DFT results

## Sr6Mg23Ag (Fm-3m)
a learned potential, Reuss's bound at 300 K, on a structure that the potential relaxed and DFT didn't results
Reuss bulk modulus at 300 K by a learned potential: 28.1 GPa

## KNa2Bi (Fm-3m)
a learned potential, Reuss's bound at 300 K, on a structure that the potential relaxed and DFT didn't results
Reuss bulk modulus at 300 K by a learned potential: 17.9 GPa

## TaBO4 (I41/amd)
a learned potential, Reuss's bound at 300 K, on a structure that the potential relaxed and DFT didn't results
Reuss bulk modulus at 300 K by a learned potential: 294.1 GPa

## MgP₂N₄ (R3̄)
a learned potential, Reuss's bound at 300 K, on a structure that the potential relaxed and DFT didn't results
Reuss bulk modulus at 300 K by a learned potential: 200.0 GPa

## ScBO₃ (R3̄c)
a learned potential, Reuss's bound at 300 K, on a structure that the potential relaxed and DFT didn't results
Reuss bulk modulus at 300 K by a learned potential: 170.9 GPa

## CuMn₂InTe₄ (I4̄2m)
a learned potential, Reuss's bound at 300 K, on a structure that the potential relaxed and DFT didn't results
Reuss bulk modulus at 300 K by a learned potential: 45.4 GPa

## Li₁₈ZnNi₃Mn₄(CO₃)₈F₁₈ (P1̄)
a learned potential, Reuss's bound at 300 K, on a structure that the potential relaxed and DFT didn't results
Reuss bulk modulus at 300 K by a learned potential: 86.9 GPa

## Th2S3-type Ti₂O₃
a learned potential, Reuss's bound at 300 K, on a structure that the potential relaxed and DFT didn't results
Reuss bulk modulus at 300 K by a learned potential: 250.3 GPa
lab value: bulk modulus = 258.3 GPa (powder, synchrotron X-ray diffraction under pressure)

## Hf2TiTaAl3 (P6mm)
a learned potential, Reuss's bound at 300 K, on a structure that the potential relaxed and DFT didn't results
Reuss bulk modulus at 300 K by a learned potential: 129.4 GPa

## ScIn₃S₆ (P3̄1c)
a learned potential, Reuss's bound at 300 K, on a structure that the potential relaxed and DFT didn't results
Reuss bulk modulus at 300 K by a learned potential: 12.1 GPa

## Mg₃TiNi₈Ga₃Ge (Pm3̄m)
a learned potential, Reuss's bound at 300 K, on a structure that the potential relaxed and DFT didn't results
Reuss bulk modulus at 300 K by a learned potential: 130.3 GPa